When bixbyite indium oxide in Ia-3 is calculated with DFT (PBEsol) (remark: without LO-TO splitting), the top zone-centre optical mode is 598 1/cm. Experimentally, it has a highest zone-centre phonon of 636 cm⁻¹ (at 10 K, by Raman spectroscopy, on a single crystal).
We ran rVV10 on SnMgSe2 in P63mc (uniaxial [1-100] strain of +1.6%) (remark: without LO-TO splitting) and found that its top zone-centre optical mode is 292 1/cm.
When K4ZnBiSb in R3m is calculated with r2SCAN meta-GGA, the crystal density is 2.992 g/cm³, the mean nearest-neighbor separation is 3.137 angstrom, the lattice parameter along the a axis is 6.044 angstrom, the unit cell dimension c is 29.07 angstrom, the average distance between each Sb atom and its closest neighbour is 2.476 angstrom and the average distance between each Bi atom and its closest neighbour is 2.545 angstrom.
We ran DFT (PBEsol) on ZrCo2Sb2 in I4/mmm and found that its magnetization M is 0.21 μ_B/atom.